Relaxed structures from a DFT study of In on Ti's site in TiO2 (I41/amd)

They can include metastable forms and reference structures, such as a clean host or a free molecule. Learned potentials proposed many of the starting structures, and made any amorphous part.

A periodic cell (InO48Ti23, charge +1), relaxed in r2SCAN with forces of up to 0.18 eV/Å left:
72
Lattice="0 0 9.58 -7.5551 7.5551 0 -9.4438 -1.8888 4.79" pbc="T T T"
Ti -3.803 2.855 1.215
Ti -7.722 6.454 1.173
O -5.691 2.807 1.633
O -9.475 6.773 1.57
O -7.593 2.806 3.209
O -3.812 2.866 3.223
O -11.333 6.604 3.155
O -7.575 6.566 3.158
Ti -5.647 -0.918 3.587
Ti -5.659 2.839 3.592
Ti -9.468 2.867 3.592
Ti -9.472 6.648 3.627
O -9.46 4.733 3.935
O -9.44 0.762 3.95
O -5.717 0.952 4
O -1.937 0.95 4.02
O -13.17 4.738 3.986
O -5.723 4.735 3.986
O -9.503 2.901 5.505
O -5.612 -0.906 5.559
O -13.356 2.879 5.6
O -5.607 2.858 5.583
O -9.458 6.611 5.562
O -8.622 -1.283 5.753
Ti -13.117 4.775 5.94
In -9.418 0.868 6.021
Ti -5.657 0.965 6.001
Ti -1.951 0.96 5.999
Ti -9.421 4.709 5.967
Ti -5.645 4.697 5.98
O -15.26 5.204 6.238
O -3.777 0.978 6.402
O -7.564 4.729 6.398
O -11.344 4.755 6.366
O -11.43 0.836 6.462
O -7.438 1.088 6.498
O -13.337 4.682 7.859
O -9.489 4.653 7.95
O -5.63 0.946 8.028
O -1.89 0.89 7.963
O -5.691 4.745 7.973
O -9.449 0.937 8.154
Ti -11.337 0.958 8.432
Ti -7.531 0.983 8.428
Ti -3.776 0.967 8.405
Ti -11.367 4.71 8.382
Ti -7.572 4.698 8.352
Ti -15.179 4.741 8.453
O -7.531 -0.929 8.79
O -11.41 2.849 8.797
O -7.552 2.853 8.83
O -3.745 2.862 8.808
O -11.357 6.595 8.765
O -7.712 6.586 8.81
O -15.131 4.727 10.344
O -7.547 0.943 10.424
O -11.359 0.958 10.413
O -3.846 0.954 10.354
O -11.328 4.736 10.354
O -7.483 4.688 10.405
Ti -7.5 -0.934 10.746
Ti -11.368 6.633 10.734
Ti -11.342 2.845 10.795
Ti -7.571 2.786 10.833
O -9.436 -0.946 11.129
O -5.655 -0.921 11.153
O -13.241 2.896 11.195
O -9.464 2.853 11.165
O -7.514 -1.078 12.706
O -11.351 2.804 12.767
Ti -9.404 -1.007 12.982
Ti -13.245 2.846 13.188

A periodic cell (InO96Ti47, charge +1), relaxed in r2SCAN:
144
Lattice="0 -7.5551 9.58 0 7.5551 9.58 -11.3326 -7.5551 0" pbc="T T T"
O -3.746 -2.827 0.792
O -10.512 -6.966 0.979
Ti -7.513 -4.685 1.215
O -5.631 -4.686 1.625
O -1.921 -0.819 1.591
O -7.499 -4.73 3.243
O -3.754 -4.746 3.19
O -3.782 -0.97 3.182
O -0.007 -1.019 3.168
Ti -5.644 -4.721 3.61
Ti -5.68 -0.951 3.606
Ti -1.921 -0.95 3.637
Ti -9.5 -8.465 3.691
Ti -9.399 -4.692 3.652
O -9.431 -6.592 4.034
O -5.69 -6.626 3.989
O -5.649 -2.831 4.017
O -1.902 -2.847 3.993
O -1.915 0.921 4.028
O -9.473 -8.495 5.583
O -9.412 -4.699 5.646
O -5.66 -4.726 5.594
O -1.9 -4.743 5.577
O -1.885 -0.964 5.59
O -5.668 -0.941 5.583
O -1.918 2.825 5.616
Ti -9.458 -10.418 5.984
Ti -9.443 -6.567 6.016
Ti -5.695 -6.611 5.98
Ti -1.898 -2.864 5.984
Ti -9.432 -2.805 6.004
Ti -5.663 -2.833 5.998
Ti -1.894 0.937 5.999
O -7.566 -6.619 6.4
O -3.804 -6.632 6.371
O -0.009 -2.863 6.37
O -7.553 -2.815 6.41
O -3.782 -2.833 6.401
O -3.77 0.927 6.396
O -0.003 0.953 6.391
O -0.006 4.728 6.395
O -1.907 -6.655 7.94
O -9.461 -10.418 7.967
O -9.445 -6.585 7.987
O -5.675 -6.608 7.965
O -1.888 -2.878 7.967
O -9.457 -2.767 7.986
O -5.666 -2.841 7.995
O -1.895 0.94 7.984
O -5.656 0.964 7.958
O -1.909 4.687 7.97
Ti -0.014 4.697 8.339
Ti -7.565 -10.375 8.375
Ti -7.549 -6.596 8.397
Ti -3.784 -6.612 8.377
Ti -7.56 -2.812 8.39
Ti -3.78 -2.849 8.391
Ti -0.013 -2.824 8.369
Ti -3.78 0.943 8.394
Ti -0.007 0.939 8.364
Ti -7.528 0.986 8.355
O -11.321 -12.468 8.737
O -11.33 -8.511 8.724
O -7.587 -8.483 8.779
O -3.791 -8.506 8.784
O -7.554 -4.694 8.796
O -3.76 -4.732 8.789
O -3.771 -0.952 8.791
O -7.495 -0.917 8.763
O -3.791 2.832 8.793
O -0.015 2.831 8.781
O -0.159 6.598 8.816
O -7.495 -10.364 10.348
O -0.052 -2.788 10.29
O -0.003 0.914 10.345
O -7.483 0.99 10.341
O -7.542 -6.596 10.372
O -3.876 -6.62 10.352
O -11.248 -2.887 10.386
O -7.699 -2.778 10.382
O -3.741 -2.844 10.377
O -3.783 0.94 10.373
Ti -7.444 -0.88 10.718
In -11.278 -12.37 10.814
Ti -11.325 -8.54 10.763
Ti -7.564 -8.487 10.767
Ti -3.841 -8.495 10.764
Ti -11.329 -4.802 10.781
Ti -7.562 -4.694 10.777
Ti -3.777 -4.738 10.792
Ti -3.733 -0.952 10.769
Ti -3.767 2.835 10.777
Ti -0.163 6.433 10.762
O -9.591 -0.472 11.028
O -9.447 -8.518 11.17
O -5.679 -8.505 11.189
O -9.449 -4.77 11.18
O -5.689 -4.669 11.179
O -5.667 -0.953 11.152
O -1.891 -0.93 11.186
O -1.877 2.83 11.176
O -9.299 -12.154 11.293
O -1.959 -4.92 11.251
O -7.664 -0.957 12.648
O -7.559 -8.505 12.758
O -7.568 -4.71 12.763
O -3.803 -4.693 12.787
O -3.812 -0.962 12.758
O -0.006 -0.98 12.752
O 0 2.814 12.761
O -11.32 -12.29 12.947
Ti -9.45 -8.504 13.158
Ti -9.442 -4.712 13.159
Ti -5.667 -4.712 13.163
Ti -1.884 -4.735 13.215
Ti -1.901 -0.961 13.174
Ti -5.7 -0.949 13.17
Ti -1.885 2.819 13.172
O -9.433 -6.616 13.546
O -9.414 -10.372 13.61
O -5.665 -6.61 13.566
O -9.453 -2.825 13.565
O -5.727 -2.818 13.568
O -1.919 -2.841 13.583
O -1.896 0.923 13.568
O -9.431 -8.489 15.148
O -9.446 -4.726 15.148
O -5.708 -0.946 15.138
O -5.643 -4.71 15.15
O -1.894 -0.957 15.156
Ti -9.368 -6.616 15.512
Ti -5.631 -6.602 15.541
Ti -5.686 -2.834 15.562
Ti -1.92 -2.842 15.57
Ti -1.952 0.925 15.55
O -11.323 -6.631 15.905
O -7.52 -6.565 15.93
O -7.572 -2.825 15.966
O -3.797 -2.804 15.969
O -9.4 -6.722 17.479
O -5.681 -2.835 17.547
Ti -11.29 -6.682 17.753
Ti -3.795 -2.836 17.962
O -7.591 -4.706 18.356

A periodic cell (InO48Ti23, charge +1), relaxed in r2SCAN with forces of up to 0.20 eV/Å left:
72
Lattice="0 0 9.58 -7.5551 7.5551 0 -9.4438 -1.8888 4.79" pbc="T T T"
Ti -3.803 2.807 1.225
Ti -7.528 6.602 1.189
O -5.678 2.859 1.645
O -9.428 6.654 1.577
O -7.529 2.754 3.198
O -3.797 2.823 3.249
O -7.542 6.636 3.15
O -11.339 6.7 3.17
Ti -9.289 3.102 3.538
Ti -9.448 6.72 3.539
Ti -5.663 -0.949 3.602
Ti -5.605 2.817 3.651
O -9.583 4.854 3.932
O -5.675 0.94 4.026
O -1.921 0.978 4.005
O -13.107 4.691 3.984
O -5.692 4.729 4.028
O -9.436 -0.969 5.368
O -9.264 3.01 5.468
O -5.647 -0.964 5.575
O -13.26 2.826 5.601
O -5.601 2.851 5.617
O -9.4 6.644 5.556
In -9.479 1.018 5.913
Ti -5.658 0.929 6.001
Ti -1.905 0.956 6.007
Ti -13.2 4.71 5.97
Ti -5.632 4.744 5.995
Ti -9.441 4.801 6.01
O -7.474 0.941 6.44
O -3.765 0.958 6.402
O -11.318 4.733 6.405
O -15.097 4.752 6.387
O -7.5 4.78 6.415
O -11.444 0.992 6.477
O -1.893 0.845 7.962
O -5.645 0.886 8.006
O -13.215 4.692 7.973
O -9.438 4.673 7.969
O -5.646 4.675 8.011
O -9.442 0.946 8.102
Ti -11.308 0.949 8.414
Ti -7.566 0.884 8.388
Ti -3.802 0.932 8.387
Ti -7.585 4.604 8.367
Ti -15.1 4.712 8.382
Ti -11.361 4.759 8.394
O -7.509 6.512 8.706
O -7.532 -0.969 8.807
O -11.345 2.845 8.82
O -7.494 2.793 8.798
O -3.798 2.8 8.819
O -11.319 6.596 8.791
O -7.563 0.942 10.401
O -3.808 0.933 10.377
O -11.294 0.951 10.407
O -15.047 4.718 10.387
O -11.341 4.737 10.39
O -7.529 4.729 10.351
Ti -11.276 2.827 10.706
Ti -7.545 -0.937 10.794
Ti -7.512 2.807 10.768
Ti -11.344 6.614 10.792
O -9.434 -0.981 11.135
O -5.672 -0.957 11.2
O -9.426 2.99 11.157
O -13.106 2.88 11.31
O -7.574 -0.879 12.785
O -11.153 2.369 12.905
Ti -9.47 -1.203 13.078
Ti -13.321 2.776 13.224
O -10.156 1.317 13.265

A periodic cell (InO96Ti47, charge +1), relaxed in r2SCAN:
144
Lattice="0 -7.5551 9.58 0 7.5551 9.58 -11.3326 -7.5551 0" pbc="T T T"
O -3.757 -2.853 0.796
Ti -7.539 -4.719 1.22
O -5.641 -4.722 1.626
O -1.873 -0.927 1.597
O -11.322 -8.463 3.156
O -7.516 -4.689 3.225
O -3.759 -4.724 3.189
O -3.76 -0.953 3.191
Ti -9.425 -8.464 3.582
Ti -9.447 -4.709 3.612
Ti -5.661 -4.718 3.606
Ti -5.653 -0.943 3.605
Ti -1.883 -0.915 3.586
O -9.415 -6.596 4.001
O -5.66 -6.607 4.004
O -5.606 -2.828 4.036
O -1.862 -2.84 3.993
O -1.905 0.936 4.01
O -9.411 -8.478 5.567
O -9.402 -4.706 5.603
O -5.616 -4.71 5.608
O -1.859 -4.742 5.559
O -5.63 -0.954 5.606
O -1.896 -0.949 5.585
O -1.929 2.83 5.617
Ti -9.396 -10.376 5.926
Ti -1.831 -2.861 5.884
Ti -9.429 -6.594 5.982
Ti -5.675 -6.61 5.981
Ti -9.409 -2.819 5.97
Ti -5.618 -2.829 5.994
Ti -5.677 0.937 6.008
Ti -1.911 0.938 5.992
O -11.318 -10.252 6.357
O -7.549 -6.592 6.396
O -3.792 -6.6 6.389
O -11.324 -2.847 6.37
O -7.506 -2.817 6.402
O -3.794 0.919 6.401
O -0.001 0.967 6.368
O -3.663 -2.817 6.516
O -1.92 -6.711 7.942
O -9.405 -10.458 7.959
O -5.675 -6.651 7.976
O -9.447 -6.607 7.968
O -9.434 -2.864 7.96
O -5.655 -2.826 8.021
O -5.674 0.889 7.998
O -1.902 1.027 7.96
O -1.887 4.708 7.974
O -1.705 -3.324 8.101
Ti -11.171 -10.139 8.323
Ti -0.012 1.021 8.33
Ti -0.002 4.658 8.325
Ti -7.495 -10.387 8.401
Ti -7.561 -6.612 8.388
Ti -3.807 -6.648 8.388
Ti -3.878 -2.907 8.448
Ti -7.593 -2.832 8.39
Ti -3.782 0.912 8.387
Ti -7.58 0.963 8.389
O -0.714 -4.364 8.48
O -11.286 -1.011 8.699
O -0.144 -0.829 8.723
O -7.587 -8.499 8.794
O -3.787 -8.527 8.8
O -3.816 -4.772 8.82
O -11.326 -4.701 8.787
O -7.549 -4.719 8.788
O -3.62 -1 8.778
O -7.623 -0.934 8.774
O -3.805 2.814 8.79
O -0.025 -6.619 10.155
O -11.131 -10.221 10.252
O -11.329 -2.805 10.349
O -7.537 -10.377 10.373
O -11.307 -6.568 10.352
O -7.529 -6.604 10.368
O -3.798 -6.642 10.381
O -3.832 -2.861 10.397
O -7.551 -2.825 10.365
O -7.524 0.948 10.366
O -3.783 0.916 10.362
In -0.036 -4.644 10.746
Ti -7.544 -8.492 10.787
Ti -3.775 -8.522 10.785
Ti -11.322 -8.421 10.812
Ti -3.812 -4.77 10.829
Ti -11.325 -4.693 10.799
Ti -7.549 -4.719 10.779
Ti -3.764 -0.969 10.772
Ti -11.319 -0.935 10.77
Ti -7.541 -0.933 10.766
Ti -3.783 2.814 10.773
O -9.353 -12.295 11.239
O -5.655 -8.51 11.202
O -9.416 -8.409 11.209
O -9.44 -4.701 11.179
O -5.695 -4.729 11.219
O -1.875 -0.977 11.184
O -9.443 -0.9 11.167
O -5.659 -0.946 11.17
O -1.883 2.82 11.173
O -2.008 -4.69 11.28
O -7.548 -0.937 12.75
O -11.325 -8.496 12.763
O -7.536 -8.523 12.783
O -3.826 -4.761 12.831
O -11.33 -4.718 12.757
O -7.572 -4.718 12.777
O -3.775 -0.953 12.756
O -0.005 -4.707 12.922
Ti -1.895 2.787 13.147
Ti -9.417 -8.483 13.179
Ti -9.435 -4.717 13.161
Ti -5.679 -4.731 13.207
Ti -1.896 -4.725 13.222
Ti -1.893 -0.969 13.169
Ti -5.66 -0.941 13.165
O -9.419 -10.363 13.589
O -9.434 -6.596 13.584
O -5.699 -6.627 13.606
O -9.44 -2.812 13.556
O -5.678 -2.83 13.587
O -1.921 -2.834 13.592
O -1.902 0.925 13.553
O -9.43 -8.481 15.18
O -9.467 -4.698 15.151
O -5.68 -4.726 15.191
O -1.903 -0.954 15.152
O -5.657 -0.939 15.153
Ti -1.925 0.925 15.544
Ti -9.45 -6.587 15.562
Ti -5.655 -2.825 15.554
Ti -1.9 -2.839 15.565
O -0.018 0.907 15.907
O -7.572 -6.615 15.992
O -7.544 -2.807 15.968
O -3.78 -2.828 15.981
O -9.499 -6.454 17.557
O -5.657 -2.823 17.558
Ti -0.049 0.727 17.859
Ti -3.768 -2.857 17.971
O -7.515 -4.714 18.378

A periodic cell (InO48Ti23, charge +2, atomic moments summing to 0.9 μB), relaxed in r2SCAN with forces of up to 0.22 eV/Å left:
72
Lattice="0 0 9.58 -7.5551 7.5551 0 -9.4438 -1.8888 4.79" pbc="T T T"
Ti -3.788 2.825 1.229
Ti -7.533 6.572 1.185
O -5.676 2.845 1.642
O -9.415 6.685 1.585
O -7.536 6.632 3.147
O -7.521 2.752 3.203
O -3.784 2.806 3.242
O -11.317 6.677 3.174
Ti -9.253 3.124 3.519
Ti -9.433 6.745 3.545
Ti -5.641 -0.943 3.599
Ti -5.582 2.802 3.643
O -9.509 4.852 3.916
O -5.663 0.932 4.028
O -1.895 0.984 4.016
O -13.139 4.699 3.984
O -5.675 4.715 4.011
O -9.419 -0.972 5.327
O -9.305 2.919 5.402
O -5.622 -0.961 5.573
O -13.298 2.837 5.609
O -5.574 2.834 5.612
O -9.407 6.627 5.567
Ti -5.619 0.926 6.014
In -9.428 0.96 6.017
Ti -1.876 0.975 6.006
Ti -13.208 4.728 5.974
Ti -5.65 4.72 5.973
Ti -9.449 4.781 5.969
O -3.732 0.926 6.422
O -11.318 4.709 6.374
O -7.534 4.707 6.377
O -15.107 4.75 6.378
O -7.425 0.921 6.477
O -11.426 1.008 6.486
O -9.456 4.627 7.929
O -5.6 0.904 8.029
O -1.825 0.984 7.972
O -13.209 4.73 7.965
O -5.71 4.673 7.986
O -9.42 0.942 8.168
Ti -7.621 4.561 8.35
Ti -7.502 0.863 8.416
Ti -11.295 0.956 8.42
Ti -3.755 0.969 8.397
Ti -15.098 4.699 8.375
Ti -11.355 4.797 8.364
O -7.552 6.452 8.707
O -7.506 -0.984 8.809
O -7.492 2.77 8.814
O -3.788 2.834 8.817
O -11.38 2.863 8.794
O -11.242 6.621 8.774
O -7.528 0.921 10.418
O -11.325 0.97 10.418
O -3.788 0.95 10.381
O -15.066 4.695 10.379
O -7.578 4.704 10.361
O -11.306 4.757 10.364
Ti -11.33 2.87 10.642
Ti -7.515 -0.967 10.784
Ti -7.505 2.784 10.766
Ti -11.323 6.639 10.784
O -9.412 -0.99 11.125
O -5.644 -0.97 11.192
O -9.47 2.885 11.194
O -13.131 2.886 11.308
O -7.555 -0.908 12.775
O -11.29 2.576 12.989
Ti -9.418 -1.282 13.064
Ti -13.412 2.816 13.245
O -10.561 1.497 13.348

A periodic cell (InO48Ti23, charge +1), relaxed in HSE06:
72
Lattice="0 0 9.58 -7.5551 7.5551 0 -9.4438 -1.8888 4.79" pbc="T T T"
Ti -3.797 2.807 1.223
Ti -7.524 6.592 1.193
O -5.675 2.841 1.647
O -9.423 6.657 1.59
O -7.538 6.643 3.136
O -7.529 2.782 3.187
O -3.805 2.821 3.243
O -11.339 6.684 3.159
Ti -9.282 3.12 3.539
Ti -9.448 6.728 3.538
Ti -5.666 -0.948 3.603
Ti -5.597 2.815 3.65
O -9.545 4.869 3.937
O -5.684 0.938 4.037
O -1.915 0.981 4.013
O -13.135 4.694 4.002
O -5.677 4.733 4.038
O -9.433 -0.97 5.341
O -9.272 3.019 5.466
O -5.644 -0.964 5.563
O -13.266 2.826 5.592
O -5.608 2.852 5.6
O -9.415 6.646 5.551
In -9.483 1.017 5.918
Ti -5.658 0.929 6.003
Ti -1.904 0.952 6.014
Ti -13.199 4.711 5.968
Ti -5.639 4.742 5.991
Ti -9.446 4.798 6.006
O -3.764 0.962 6.415
O -11.32 4.732 6.413
O -15.099 4.751 6.397
O -7.499 4.777 6.425
O -7.465 0.939 6.454
O -11.45 0.989 6.493
O -1.886 0.84 7.951
O -5.638 0.897 8.002
O -13.215 4.699 7.964
O -9.44 4.676 7.953
O -5.65 4.657 8.002
O -9.442 0.941 8.091
Ti -11.304 0.947 8.419
Ti -7.566 0.877 8.389
Ti -3.804 0.933 8.39
Ti -7.596 4.588 8.361
Ti -15.097 4.714 8.382
Ti -11.367 4.765 8.394
O -7.514 6.491 8.712
O -7.527 -0.966 8.816
O -11.342 2.844 8.839
O -7.511 2.791 8.81
O -3.788 2.802 8.829
O -11.323 6.595 8.796
O -7.526 4.727 10.343
O -7.556 0.938 10.39
O -3.797 0.93 10.366
O -11.304 0.95 10.396
O -15.054 4.713 10.374
O -11.336 4.742 10.374
Ti -11.275 2.828 10.707
Ti -7.54 -0.941 10.794
Ti -7.506 2.803 10.769
Ti -11.341 6.615 10.793
O -9.43 -0.982 11.146
O -5.668 -0.952 11.209
O -9.423 2.976 11.161
O -13.103 2.882 11.326
O -7.571 -0.911 12.765
O -11.14 2.409 12.917
Ti -9.466 -1.246 13.077
Ti -13.343 2.775 13.227
O -10.184 1.38 13.266

A periodic cell (InO48Ti23, charge +1), relaxed in DD-RSH-CAM with forces of up to 0.18 eV/Å left:
72
Lattice="0 0 9.58 -7.5551 7.5551 0 -9.4438 -1.8888 4.79" pbc="T T T"
Ti -3.798 2.806 1.226
Ti -7.526 6.588 1.194
O -9.423 6.655 1.602
O -5.675 2.827 1.652
O -7.537 6.648 3.126
O -7.528 2.804 3.176
O -3.808 2.822 3.232
O -11.339 6.672 3.151
Ti -9.281 3.127 3.541
Ti -9.448 6.728 3.541
Ti -5.666 -0.949 3.603
Ti -5.599 2.815 3.645
O -9.519 4.878 3.947
O -5.69 0.937 4.045
O -1.914 0.983 4.022
O -13.152 4.692 4.017
O -5.67 4.733 4.046
O -9.429 -0.972 5.324
O -9.283 3.022 5.459
O -9.424 6.649 5.546
O -5.643 -0.964 5.554
O -13.265 2.824 5.585
O -5.612 2.85 5.587
In -9.483 1.016 5.924
Ti -5.654 0.929 6.007
Ti -1.902 0.955 6.011
Ti -13.2 4.713 5.972
Ti -5.644 4.739 5.989
Ti -9.445 4.8 6.005
O -3.762 0.963 6.427
O -15.1 4.744 6.407
O -11.32 4.733 6.421
O -7.501 4.772 6.431
O -7.46 0.941 6.468
O -11.451 0.981 6.502
O -1.88 0.845 7.941
O -9.439 4.679 7.942
O -5.634 0.902 7.995
O -13.215 4.704 7.955
O -5.654 4.653 7.988
O -9.442 0.94 8.083
Ti -11.304 0.946 8.416
Ti -7.566 0.881 8.391
Ti -3.803 0.929 8.392
Ti -7.593 4.59 8.361
Ti -15.095 4.716 8.382
Ti -11.363 4.762 8.392
O -7.524 6.479 8.726
O -7.527 -0.965 8.824
O -11.341 2.844 8.847
O -7.521 2.79 8.82
O -3.79 2.804 8.839
O -11.323 6.595 8.806
O -7.523 4.722 10.338
O -7.555 0.936 10.381
O -3.791 0.928 10.357
O -11.306 0.952 10.385
O -15.057 4.71 10.363
O -11.333 4.742 10.36
Ti -11.276 2.828 10.709
Ti -7.537 -0.944 10.79
Ti -7.508 2.802 10.768
Ti -11.341 6.616 10.79
O -9.43 -0.986 11.155
O -5.667 -0.948 11.218
O -9.423 2.97 11.169
O -13.099 2.879 11.339
O -7.571 -0.932 12.75
O -11.139 2.438 12.913
Ti -9.464 -1.262 13.073
Ti -13.349 2.773 13.232
O -10.191 1.412 13.268
